SrNbNO$_2$ (space group Ima2) | rev-vdW-DF2 | mean atomic volume 14 Å³ per atom
Au$_5$In (space group P$\bar{6}$2m) | PBEsol | mean atomic volume 18 Å³ per atom
AgCuBi (space group F$\bar{4}$3m) | r²SCAN-L | mean atomic volume 21 Å³ per atom
FeTe (space group P6$_3$/mmc) | r²SCAN+rVV10 | mean atomic volume 20 Å³ per atom; vs measured: volume 17.67 Å³/atom (diffraction)